DFT results

- Ni3Ag2Cu2 [C2/m]: HSE06 (remark: doubtful: it relaxed to a cell whose proportions differ from the given one's by over 8%) E_f 0.07 eV/atom
- KRuO3 [Pm-3m, No. 221]: PBEsol+DMFT maximum long-time d-shell magnetic moment in the paramagnetic phase 0.705 Bohr magnetons, largest instantaneous d-shell magnetic moment 1.788 Bohr magnetons, ratio of the quasiparticle effective mass to the band mass 1.576
- In5GaAlN7 [R3m, No. 160], -1.5% uniaxial strain along [0001], other dimensions held: r2SCAN ⟨d_NN⟩ 2.228 angstrom, minimum first-shell distance around In 2.283 angstrom, longest center-to-vertex distance in the In coordination polyhedron 2.311 angstrom
- PdPt2Al [P4/mmm]: r2SCAN E_f -0.69 eV/atom
- Sr3Sc2Cr2As2O5 [I4/mmm, No. 139]: PBEsol density of states N(E) averaged over approximately E_F ± 0.4 eV 0.274 states/eV per atom, maximum local spin moment 2.474 Bohr magnetons
- In8AlGaP6Sb4 [C2]: r2SCAN V/N 28.1 Å³ per atom
- SrBaAs [I4/mmm]: r2SCAN density of states N(E) averaged over approximately E_F ± 0.2 eV 0.366 states/eV per atom
- HfTa2VO8 [C222, No. 21], at 3 GPa: PBEsol net magnetization 0.21 μB per atom
- ZnAu2Ga [P6_3/mmc, No. 194]: PBEsol density of states N(E) averaged over approximately E_F ± 0.2 eV 0.195 states/eV per atom
- UCu2Si2 [I4/mmm, No. 139]: HISS density of states N(E) averaged over approximately E_F ± 0.4 eV 0.205 states/eV per atom, degree of spin polarisation around E_F 7.17 %, maximum local spin moment 2.515 Bohr magnetons; vs measured: ordered moment 2 μB (for U, neutron powder diffraction)
- CdHfN2 [I4_1/amd, No. 141]: r2SCAN electron effective mass m* 0.23 m_0
- YMnTiSn2 [I-4m2, No. 119]: r2SCAN (remark: doubtful) E_f -0.42 eV/atom
- Cr2W5 [C2/m, No. 12]: r2SCAN minimum first-shell distance around W 2.635 angstrom, longest center-to-vertex distance in the W coordination polyhedron 3.143 angstrom
- Al6N3As2Sb [Cm, No. 8]: PET-MAD-S 1.6 (machine-learned potential) V/N 16.4 Å³ per atom
- CaN6 [Fddd, No. 70], -3.6% biaxial strain in the (100) plane, other dimensions held: B3PW91 calculated E_g^dir 5.036 eV
- ferrocene (C10H10Fe) [P2_1/c, No. 14], at 1 GPa: r2SCAN+D3(BJ) (remark: doubtful) electron effective mass m* 3.80 m_0
- Ni6ZnSn [P-6m2, No. 187]: MACE-MPA-0 (machine-learned potential) lowest ω_opt(Γ) (< 0 if imaginary) 98.36 cm^-1
- IrNiSi [P4/nmm, No. 129]: r2SCAN bulk modulus K 260 GPa
- HfZrSn2Se8 [P-1, No. 2]: r2SCAN+D3(BJ) lattice parameter along the a axis 6.621 angstrom, cell length b 7.567 angstrom, c 7.664 angstrom, crystallographic density D_x 5.979 g/cm³, ⟨d_NN⟩ 2.680 angstrom
- K2PbI4 [Imma, No. 74]: HSE06 E_f -1.20 eV/atom
- strontium orthogermanate (Sr2GeO4) [Fddd, No. 70], -0.8% uniaxial strain along [100]: PET-OMAD-S+D3(BJ) (machine-learned potential) V/N 15.4 Å³ per atom
- B2Sb3N4P [I-4m2]: PBEsol E_f 0.38 eV/atom
- palladium diphosphide (PdP2) [Pa-3, No. 205]: r2SCAN calculated E_g^dir 0.851 eV
- TaCoTe2 [P21/c], at 4.5 GPa: rev-vdW-DF2 V/N 20.6 Å³ per atom; vs measured: TaCoTe2 (P21/c) at ambient pressure: volume 22.21 Å³/atom (298 K, diffraction)
- SiGe4C3 [I-42m], +1.5% biaxial strain in the (100) plane: HSEsol calculated band gap 0.93 eV
- chromous chloride (CrCl2) [Cmc2_1, No. 36]: SevenNet-0+D3(BJ) (machine-learned potential) (remark: not the ground state) Voigt–Reuss–Hill shear modulus 9.75 GPa, modulus of elasticity (Hill average) 24.03 GPa, ν_H 0.232
- EuF3 [P63/m]: N12 density of states N(E) averaged over approximately E_F ± 0.2 eV 1.926 states/eV per atom, degree of spin polarisation around E_F 100 %, maximum local spin moment 5.958 Bohr magnetons
- In5As2P2Sb [P1, No. 1], P1 order with 44% unlike pairs: HSE06 V/N 28.5 Å³ per atom
- C20H10N2 [P-1], at 6 GPa: r2SCAN+D3(BJ) (remark: without LO-TO splitting) maximum zone-center phonon frequency (no LO-TO splitting) 3291 cm^-1
- Ca2Pt2In [Immm, No. 71]: PBEsol calculated band gap 0.00 eV
- Ag3In2 [Fddd, No. 70]: PBEsol density of states N(E) averaged over approximately E_F ± 0.2 eV 0.294 states/eV per atom
- YTaBi2O8 [Immm]: r2SCAN (remark: doubtful: the cells may differ in a second way, such as a distortion that only some of them made, so their differences needn't come from the stated change) relative energy vs. Cmmm ordering -8.710 meV/atom